At the r2SCAN level, Bi1 Cs1 F6 Zn1 in P312 (-1% equibiaxial strain in (10-10)) shows a volume of 20.8 Å³ per atom.

According to r2SCAN, Al3 Ge1 Sr2 in P-6m2 has a volume of 26.9 Å³ per atom.

According to LDA, Ge2 N2 O1 in Imm2 (+0.8% equibiaxial strain in (001)) has a volume of 13.8 Å³ per atom. In experiments on unstrained Ge2 N2 O1 (Cmc21), the volume is 13.68 Å³/atom (diffraction).

According to LDA, Be1 S1 in P4/nmm has a volume of 15.0 Å³ per atom.